Simulation summary

Q: What does PET-MAD-S 1.6+D3(BJ) (machine-learned potential) give for a sheet of MoWS4 (+6% biaxial strain in its plane) (remark: without LO-TO splitting)?
A: The maximum zone-center phonon frequency (no LO-TO splitting) is 405 cm^-1.

Task: estimate the r2SCAN result for TaNb2AsO10 (Amm2) (remark: without LO-TO splitting).
Answer: maximum zone-center phonon frequency (no LO-TO splitting) 1001 cm^-1

Q: What does SevenNet-0 (machine-learned potential) give for CaPbHf2O6 (P4/mmm) (remark: without LO-TO splitting)?
A: The maximum zone-center phonon frequency (no LO-TO splitting) is 794 cm^-1.

Task: estimate the PBEsol result for ZrMoN2 (P-3m1) (remark: without LO-TO splitting).
Answer: maximum zone-center phonon frequency (no LO-TO splitting) 572 cm^-1

Q: What does PBEsol give for Al4As3Sb (Cm) (remark: without LO-TO splitting)?
A: The maximum zone-center phonon frequency (no LO-TO splitting) is 360 cm^-1.

Task: estimate the PBEsol result for defect chalcopyrite ZnIn2Te4 (remark: without LO-TO splitting).
Answer: maximum zone-center phonon frequency (no LO-TO splitting) 182 cm^-1
As measured, it has a highest zone-centre phonon of 171 cm⁻¹ (far-infrared reflectivity).

Q: What does PBE+D3(BJ) give for W2S3Se (P3m1) (+0.5% biaxial strain in the (0001) plane) (remark: without LO-TO splitting)?
A: The maximum zone-center phonon frequency (no LO-TO splitting) is 428 cm^-1.

Task: estimate the r2SCAN result for YNi2P2 (I4/mmm) (remark: without LO-TO splitting).
Answer: maximum zone-center phonon frequency (no LO-TO splitting) 382 cm^-1

Q: What does PET-MAD-S 1.6 (machine-learned potential) give for Al3As2Sb (P3m1) (+1.5% uniaxial strain along [0001]) (remark: without LO-TO splitting)?
A: The maximum zone-center phonon frequency (no LO-TO splitting) is 361 cm^-1.

Q: What does MACE-MPA-0 (machine-learned potential) give for Fe2CuPtB4 (Pm) (remark: without LO-TO splitting)?
A: The maximum zone-center phonon frequency (no LO-TO splitting) is 680 cm^-1.

Q: What does PBE give for CaSc2SnO6 (R-3) (remark: without LO-TO splitting)?
A: The maximum zone-center phonon frequency (no LO-TO splitting) is 637 cm^-1.

Task: estimate the MACE-MPA-0 (machine-learned potential) result for Cu2TaNbO6 (R3) (remark: doubtful; without LO-TO splitting).
Answer: maximum zone-center phonon frequency (no LO-TO splitting) 772 cm^-1

Q: What does PBE give for Ga2AlSb3 (I-4m2) (remark: without LO-TO splitting)?
A: The maximum zone-center phonon frequency (no LO-TO splitting) is 317 cm^-1.

Q: What does PBE+D3 give for B2PN (P-4m2) (-2.4% biaxial strain in the (001) plane, other dimensions held) (remark: without LO-TO splitting)?
A: The maximum zone-center phonon frequency (no LO-TO splitting) is 955 cm^-1.

Task: estimate the Tersoff (force field) result for SiGe (R3m) (-0.5% biaxial strain in the (0001) plane) (remark: without LO-TO splitting).
Answer: maximum zone-center phonon frequency (no LO-TO splitting) 501 cm^-1
In the lab, Si0.5Ge0.5 (diamond-type random alloy, Fd-3m) shows a highest zone-centre phonon of 490 cm⁻¹ (film, 300 K, Raman scattering).

Q: What does optB88-vdW give for HfSSe (P3m1) (remark: without LO-TO splitting)?
A: The maximum zone-center phonon frequency (no LO-TO splitting) is 294 cm^-1.

Task: estimate the PBEsol result for Hg2SeTe (P3m1) (remark: without LO-TO splitting).
Answer: maximum zone-center phonon frequency (no LO-TO splitting) 161 cm^-1

Task: estimate the PBE result for CsCl-type RuSi (Pm-3m) (remark: without LO-TO splitting).
Answer: maximum zone-center phonon frequency (no LO-TO splitting) 224 cm^-1

Q: What does PET-OMat-S (machine-learned potential) give for Pd2AuIn2 (P3m1) (remark: without LO-TO splitting)?
A: The maximum zone-center phonon frequency (no LO-TO splitting) is 189 cm^-1.

Task: estimate the PBE result for LiPbN (P42/mmc) (at 6 GPa) (remark: without LO-TO splitting).
Answer: maximum zone-center phonon frequency (no LO-TO splitting) 840 cm^-1

Task: estimate the PBEsol result for HfTaC2 (P-4m2) (remark: without LO-TO splitting).
Answer: maximum zone-center phonon frequency (no LO-TO splitting) 734 cm^-1

Q: What does SevenNet-0 (machine-learned potential) give for Pb2SnNb3O9 (P-3m1) (remark: without LO-TO splitting)?
A: The maximum zone-center phonon frequency (no LO-TO splitting) is 618 cm^-1.

Q: What does PBEsol give for ScGaAl2N4 (P-42m) (at 10 GPa) (remark: without LO-TO splitting)?
A: The maximum zone-center phonon frequency (no LO-TO splitting) is 735 cm^-1.

Task: estimate the r2SCAN result for Mg3Sb2P4 (P-43m) (+3.6% biaxial strain in the (001) plane) (remark: without LO-TO splitting).
Answer: maximum zone-center phonon frequency (no LO-TO splitting) 326 cm^-1

Task: estimate the SCAN result for Sn3SSe2 (P-3m1) (remark: without LO-TO splitting).
Answer: maximum zone-center phonon frequency (no LO-TO splitting) 181 cm^-1

Task: estimate the PBEsol result for rosiaite-type SrSb2O6 (remark: without LO-TO splitting).
Answer: maximum zone-center phonon frequency (no LO-TO splitting) 648 cm^-1

Task: estimate the PBE result for Cu2PdSn (F-43m) (remark: without LO-TO splitting).
Answer: maximum zone-center phonon frequency (no LO-TO splitting) 179 cm^-1

Q: What does PET-OMat-S (machine-learned potential) give for CdHgSSe (P3m1) (-1.5% uniaxial strain along [11-20]) (remark: without LO-TO splitting)?
A: The maximum zone-center phonon frequency (no LO-TO splitting) is 233 cm^-1.

Q: What does SevenNet-0+D3(BJ) (machine-learned potential) give for In2GaAlO6 (P-6m2) (remark: without LO-TO splitting)?
A: The maximum zone-center phonon frequency (no LO-TO splitting) is 691 cm^-1.

Q: What does PBEsol give for RbAlBr4 (P21/c) (remark: without LO-TO splitting)?
A: The maximum zone-center phonon frequency (no LO-TO splitting) is 365 cm^-1.

Task: estimate the PBE result for AlInPSb (Pmm2) (remark: without LO-TO splitting).
Answer: maximum zone-center phonon frequency (no LO-TO splitting) 346 cm^-1

Task: estimate the PBEsol result for hexagonal diamond Si (P63/mmc) (+2.4% uniaxial strain along [0001]) (remark: without LO-TO splitting).
Answer: maximum zone-center phonon frequency (no LO-TO splitting) 500 cm^-1
Experiment gives unstrained Si (4-layer polytype, P63/mmc) a highest zone-centre phonon of 516 cm⁻¹ (powder, Raman at room temperature).